{"formula": "Nb1 S1 Se1", "sg": "P-3m1", "case": "two-dimensional (2D) nanosheet, 1-layer", "xc": "DFT-LDA", "remark": "doubtful", "electron work function [eV]": 5.99}
{"formula": "InGa2Sb3Te9", "case": "sheet", "xc": "DFT-LDA", "remark": "doubtful", "electron work function [eV]": 5.10}
{"formula": "(0001) hcp Cu surface", "case": "6.2 Å thick film", "measured": "Cu (phase not stated): work function 4.59 eV (one particular crystal face)", "xc": "optB88-vdW", "electron work function [eV]": 5.00}
{"formula": "(1 0 0) Ni2 Pt1 surface", "sg": "Immm", "case": "5.3 Å thick film", "xc": "GGA-PBE", "electron work function [eV]": 4.80}
{"formula": "(0 1 0) B4 Fe1 surface", "sg": "Pnnm", "case": "7.9 Å thick film", "xc": "GGA-PBE", "electron work function [eV]": 5.84}
{"formula": "(11-20) Li1 O2 V1 surface", "sg": "R-3m", "case": "5.5 Å thick film", "xc": "GGA-PBEsol", "electron work function [eV]": 3.39}
{"formula": "(1 0 0) Al4 Sr1 surface", "sg": "I4/mmm", "case": "8.8 Å thick film", "measured": "Al4 Sr1 (body-centred tetragonal, I4/mmm): work function 3.05 eV (film, (001) face, UPS secondary electron cutoff)", "xc": "PBE+D3", "electron work function [eV]": 3.73}
{"formula": "(1 1 0) B1 PbTe surface", "case": "7.0 Å thick film", "measured": "PbTe (cubic, Fm-3m): work function 5 eV (298 K)", "xc": "WC", "electron work function [eV]": 4.49}
{"formula": "(1 0 0) orthorhombic PtSi surface", "sg": "Pnma", "case": "11.2 Å thick film", "measured": "PtSi (Pnma): work function 4.97 eV", "xc": "GGA-PBEsol", "electron work function [eV]": 5.04}
{"formula": "(0 0 1) rock-salt ScSb surface", "sg": "Fm-3m", "case": "11.8 Å thick film", "xc": "GGA-PBE", "electron work function [eV]": 4.31}
{"formula": "(0001) hexagonal WSi2 surface", "sg": "P6422", "case": "8.9 Å thick film", "measured": "WSi2 (I4/mmm): work function 4.62 eV", "xc": "rev-vdW-DF2", "electron work function [eV]": 4.54}
{"formula": "(0 1 0) C1 N2 Nb1 Ta2 surface", "sg": "Amm2", "case": "18.5 Å thick film", "xc": "r²SCAN", "electron work function [eV]": 4.54}